Simulation summary

Within r²SCAN+D3(BJ), 4H-SnS2 (+2% (0001) biaxial strain) (remark: without LO-TO splitting) is found to have a maximum zone-center phonon frequency (no LO-TO splitting) of 349 cm^-1. When unstrained SnS2 (P-3m1) is measured, the highest zone-centre phonon is 339 cm⁻¹ (single crystal, room-temperature far-infrared reflectivity).